First-principles data

trigonal ReS2Se2Ta in P3m1, trigonal | DFT (LDA) (remark: doubtful: it includes the strain energy of another functional's geometry) | formation energy per atom: -0.67 eV per atom
orthorhombic BrF2K3 in Immm, orthorhombic | DFT-r2SCAN | unit cell dimension a: 4.310 Å | b-axis lattice constant: 5.237 Å | c: 13.40 Å | volumetric mass density: 2.582 g/cm³ | average nearest-neighbor distance: 2.702 Å | mean interatomic distance between bromine and its 8 nearest neighbouring atoms: 3.433 Å
gamma-indium monoselenide, +2.25% shear strain between [1-100] and [11-20] | vdW-DF2 (remark: without LO-TO splitting) | ω_max(Γ): 195 1/cm; vs experimental value: unstrained InSe (γ (3R), R3m): highest zone-centre phonon 225 cm⁻¹ (single crystal, A1 nonpolar mode, Raman scattering)
orthorhombic AlSi2Y2 in Immm, orthorhombic, +0.5% biaxial strain in the (001) plane | PET-OMAD-S (machine-learned potential) | atomic volume: 20.0 A^3/atom; vs experimental value: unstrained AlSi2Y2 (Immm): volume 20.17 Å³/atom (diffraction)